First-principles data

| formula | symmetry | system | method | result | experiment |
|---|---|---|---|---|---|
| cubic Co15Ni8B6 | Fm-3m | - | PBE | calculated gap between occupied and unoccupied bands at the sampled k-points (may overestimate the band gap, reported as 0 below 0.1 eV) 0.00 eV | - |
| trigonal Re2Cr | P-3m1 | +1.2% biaxial strain in the (10-10) plane | PBE | cell volume per atom 14.3 Å^3/atom | - |
| rhombohedral Na3LiCl3I | R3m | -1% biaxial strain in the (0001) plane | PBEsol | a 3.980 angstrom; cell length c 39.96 angstrom; mass per unit volume 2.810 g cm⁻³; ⟨dNN⟩ 2.792 angstrom; distance from iodine to the closest atom in its first coordination shell 3.089 angstrom; d_max from I to its first coordination shell 3.089 angstrom | - |
| tetragonal Cd7Si | P4/mmm | +0.5% uniaxial strain along [001] | PET-MAD-S 1.6 (machine-learned potential) | cell volume per atom 20.8 Å^3/atom | - |
| monoclinic InAgP2O6 | C2 | - | LDA | calculated energy band gap 0.89 eV | - |
| wolframite nickel(II) tungstate | - | -1.5% biaxial strain in the (001) plane | r2SCAN | cell volume per atom 10.5 Å^3/atom | unstrained NiWO4 (P2/c): volume 10.65 Å³/atom (diffraction) |
| cubic IrIn | Pm-3m | +2% biaxial strain in the (001) plane | PBE | electronic DOS in a window of about ±0.2 eV centered on the Fermi energy 0.580 states/eV per atom; mean magnitude of the group velocity on the Fermi surface 3.611 10⁵ m/s; E_strained − E_unstrained -0.772 meV per atom; mean biaxial stress (tension positive) 1.344 GPa | - |
| Ni2Ag3Cu11 | P3m1 | - | PET-OMat-S (machine-learned potential) | minimum optical phonon frequency ω_min at the Γ point (imaginary modes negative) 18.87 cm-1 | - |
| trigonal Cd4Hg2S3Se3 | P3m1 | - | r2SCAN | cell volume per atom 27.4 Å^3/atom | - |
| trigonal GaScN2 | P3m1 | - | optB88-vdW | formation enthalpy -1.19 eV per atom | - |
| Sm2Co3C6 | Cmmm | - | PBE | a 7.610 angstrom; b lattice parameter 8.654 angstrom; cell length c 3.470 angstrom | - |
| tetragonal Sn5MgSe6 | P4mm | - | LDA | formation enthalpy -0.31 eV per atom | - |